DFT results

- InAs (space group Immm): PBE+D4 volume 23 Å³ per atom [lab value: InAs (F-43m): volume 27.79 Å³/atom (diffraction)]
- rhombohedral NbSSe (space group R3m, no. 160), lattice parameters set to MoSSe values: DFT (PBE) density of states within about 0.2 eV of the Fermi level 0.851 states/eV per atom, mean Fermi velocity 2.397 10⁵ m/s
- LaAu2Si2 (space group I4/mmm): DFT (PBEsol) volume 19 Å³ per atom [lab value: volume 19.15 Å³/atom (diffraction)]
- hexagonal SnGe (space group P6₃/mmc, no. 194): DFT (PBE) formation energy 0.2 eV per atom
- monoclinic Sb₄S₃Se₃ (space group Pm, no. 6), uniaxial strain ε = -0.5% along [010]: PBE+D3(BJ) mean electron effective mass 0.46 electron masses
- BaCuTiO4 (space group I4mm), at 8 GPa: DFT-LDA volume 12 Å³ per atom
- rhombohedral Sn₄S₇Se (space group R3m, no. 160), uniaxial strain ε = +1.2% along [112̄0]: PET-OMat-S (machine-learned potential) energy relative to the unstrained cell 0.698 meV/atom, uniaxial stress, positive in tension 0.741 GPa
- Mg4SSeTe2 (space group P3m1): PET-OMat-S (machine-learned potential) elastic constant C44 12.24 GPa, Poisson's ratio (Hill average) 0.345, longitudinal speed of sound in a polycrystal 4.204 km/s, transverse speed of sound in a polycrystal 2.043 km/s, elastic Debye temperature 221.2 K
- cubic Al₃InN₄ (space group P4̄3m, no. 215), at a pressure of 1.5 GPa: PET-MAD-S 1.6 (machine-learned potential) volume 11 Å³ per atom
- Ti4CN3 (space group Cmmm), -1% biaxial strain in the (100) plane: DFT (PBEsol) computed band gap 0.0 eV
- FeNiSn2 (space group P6/mmm): DFT (PBEsol) density of states within about 0.4 eV of the Fermi level 0.744 states/eV per atom, spin polarisation near the Fermi level -20.50 %, largest spin moment on one atom 1.784 μB
- trigonal FePtNi₂ (space group P3̄m1, no. 164): r2SCAN meta-GGA volume 12 Å³ per atom
- Cs2TiCl6 (space group Fm-3m), on the lattice of Cs2ZrCl6: DFT (PBE) computed band gap 2.2 eV [lab value: Cs2TiCl6 (Fm-3m): optical gap 2.54 eV (film, optical absorption onset)]
- zinc-blende CdS (space group F4̄3m, no. 216), (001) biaxial strain, ε = +2%: CHGNet 0.3.0 (machine-learned potential) volume 26 Å³ per atom [lab value: unstrained CdS (F-43m): volume 24.81 Å³/atom (diffraction)]
- orthorhombic WTi₃O₈ (space group C222, no. 21), (010) biaxial strain, ε = -1.5%: DFT (PBEsol) longest distance from O to its first shell of neighbours 2.033 Å, strain normal to the (010) plane 2.876 %
- hexagonal MnB₂ (space group P6/mmm, no. 191), at a pressure of 15 GPa: DFT (PBEsol) volume 7 Å³ per atom [lab value: MnB2 (P6/mmm) at ambient pressure: volume 7.93 Å³/atom (diffraction)]
- InGaS3 (space group P63/mmc): PET-OMAD-S (machine-learned potential) formation energy -0.5 eV per atom
- monoclinic Mn₂Fe₃Ni₅ (space group P2/m, no. 10), (001) biaxial strain, ε = +1.5%: DFT (PBE) longest distance from Ni to its first shell of neighbours 2.644 Å, strain normal to the (001) plane -1.253 %
- CuAu-ordered Ga₂PAs (space group P4̄m2, no. 115): GFN1-xTB (tight binding) elastic constant C44 41.55 GPa, Poisson's ratio (Hill average) 0.273, Vickers hardness (empirical estimate) 5.070 GPa, longitudinal speed of sound in a polycrystal 4.946 km/s, transverse speed of sound in a polycrystal 2.764 km/s, elastic Debye temperature 321.3 K
- PdCrO2 (space group C2/m): AM05 computed band gap 0.0 eV [lab value: PdCrO2 (R-3m): band gap 0 eV (a metal, no gap)]
- trigonal Pb₅Zn₃S₇Se (space group P3m1, no. 156): DFT (PBE) density 5.456 g/cm³, mean distance to the nearest neighbour 2.592 Å, lattice constant a 4.010 Å, lattice constant c 33.57 Å, mean distance from the Pb site to its 4 nearest neighbours 2.906 Å
- monoclinic TiSiO₄ (space group P2, no. 3), uniaxial strain ε = +3% along [001]: SevenNet-l3i5 (machine-learned potential) energy relative to the unstrained cell 3.321 meV/atom, uniaxial stress, positive in tension 2.184 GPa
- triclinic K₃Mn₂FeO₆ (space group P1̄, no. 2): PBE+U net magnetic moment 0.0 μB per atom
- monoclinic GeSi₂O₆ (space group C2, no. 5), (001) biaxial strain, ε = +2%: PET-MAD-S 1.6 (machine-learned potential) volume 13 Å³ per atom